DFT results

Within DFT (r2SCAN), Nd₄Os₆O₁₉ (neodymium osmium oxide) [#197] (remark: 4f moments left out) is found to have a fractional change in magnetic moment per fractional change in volume of -0.72 and a bulk modulus (K) of 122 GPa.
Within DFT (r2SCAN), MnTa₄C₂S₄ [#10] is found to have a fractional change in magnetic moment per fractional change in volume of 0.32 and a bulk modulus (K) of 121 GPa.
Within DFT (r2SCAN), Ni4As3Se5 [R3] is found to have a fractional change in magnetic moment per fractional change in volume of 5.94 and a bulk modulus (K) of 90.9 GPa.
Within DFT (r2SCAN), Mn2Rh4GaGe [R-3m] is found to have a fractional change in magnetic moment per fractional change in volume of 0.25 and a bulk modulus (K) of 204 GPa.
Within DFT (r2SCAN), Co3ZnIn2 [P4/mmm] is found to have a fractional change in magnetic moment per fractional change in volume of 1.97 and a bulk modulus (K) of 113 GPa.
intermetallic YbNi₄Au [#216] was studied in DFT (r2SCAN), where its fractional change in magnetic moment per fractional change in volume equals 0.92 and its bulk modulus (K) equals 154 GPa.
Within DFT (r2SCAN), Sr2YIrO6 [Fm-3m] is found to have a fractional change in magnetic moment per fractional change in volume of 0.06 and a bulk modulus (K) of 156 GPa.
Within r2SCAN+U, ZnFe₂AsO₄ [#15] is found to have a fractional change in magnetic moment per fractional change in volume of 0.05 and a bulk modulus (K) of 106 GPa.
Within r2SCAN+U, CaLaMn₂O₆ (calcium lanthanum manganese oxide) [#31] is found to have a fractional change in magnetic moment per fractional change in volume of 0.46 and a bulk modulus (K) of 180 GPa. In experiments on La0.5Ca0.5MnO3 (alloy, orthorhombic perovskite, Pnma), the bulk modulus is 172 GPa (300 K, synchrotron powder XRD in diamond anvil cell).
Within DFT (r2SCAN), La₂Ni₃IrP₄ (lanthanum nickel iridium phosphide) [#115] is found to have a fractional change in magnetic moment per fractional change in volume of 1.20 and a bulk modulus (K) of 145 GPa.
EuGe (europium germanide) [#63] was studied in DFT (r2SCAN), where its fractional change in magnetic moment per fractional change in volume equals 0.00 and its bulk modulus (K) equals 50.4 GPa.
Within DFT (r2SCAN), MgNi₉Sb₂ (magnesium nickel antimonide) [#123] is found to have a fractional change in magnetic moment per fractional change in volume of 3.24 and a bulk modulus (K) of 172 GPa.
Ag₂MnAsSe₄ [#82] was studied in r2SCAN+rVV10, where its fractional change in magnetic moment per fractional change in volume equals 0.44 and its bulk modulus (K) equals 52.7 GPa.
Within DFT (r2SCAN), A15 V₃Al is found to have a fractional change in magnetic moment per fractional change in volume of 3.13 and a bulk modulus (K) of 128 GPa.
intermetallic Mn₆CoNi [#123] was studied in DFT (r2SCAN), where its fractional change in magnetic moment per fractional change in volume equals 0.74 and its bulk modulus (K) equals 115 GPa.
Within DFT (r2SCAN), Sr12Zn5In [Immm] is found to have a fractional change in magnetic moment per fractional change in volume of 0.03 and a bulk modulus (K) of 19.5 GPa.
monoclinic Cr₃Se₄ was studied in DFT (r2SCAN), where its fractional change in magnetic moment per fractional change in volume equals 0.36 and its bulk modulus (K) equals 69.6 GPa.
intermetallic MnCuAuGa [#216] was studied in DFT (r2SCAN), where its fractional change in magnetic moment per fractional change in volume equals 0.40 and its bulk modulus (K) equals 125 GPa.
Within DFT (r2SCAN), Ni₇ZnSb₂ (nickel zinc antimonide) [#139] is found to have a fractional change in magnetic moment per fractional change in volume of 3.00 and a bulk modulus (K) of 151 GPa.
MnPdTiSe₄ (manganese palladium titanium selenide) [#8] was studied in DFT (r2SCAN), where its fractional change in magnetic moment per fractional change in volume equals 0.56 and its bulk modulus (K) equals 60.5 GPa.
intermetallic La₂ScNi₉ [#166] was studied in DFT (r2SCAN), where its fractional change in magnetic moment per fractional change in volume equals 2.98 and its bulk modulus (K) equals 129 GPa.
CrPd₄PtP (chromium palladium platinum phosphide) [#123] was studied in DFT (r2SCAN), where its fractional change in magnetic moment per fractional change in volume equals 0.43 and its bulk modulus (K) equals 184 GPa.
intermetallic Sc₂Zr [#12] was studied in DFT (r2SCAN), where its fractional change in magnetic moment per fractional change in volume equals 0.10 and its bulk modulus (K) equals 67.7 GPa.
intermetallic Ti₄Co₃Cu [#47] was studied in DFT (r2SCAN), where its fractional change in magnetic moment per fractional change in volume equals 1.86 and its bulk modulus (K) equals 152 GPa.